According to HSE06, AlNaSbH (P6₃mc) has an atomic volume of 22.4 Å³ per atom. In the lab, Li2BaMg2Si2 (R-3m) shows a volume of 22.52 Å³/atom (293 K, diffraction). According to r2SCAN, Li2BaMg2Si2 (R-3m) has an atomic volume of 22.5 Å³ per atom.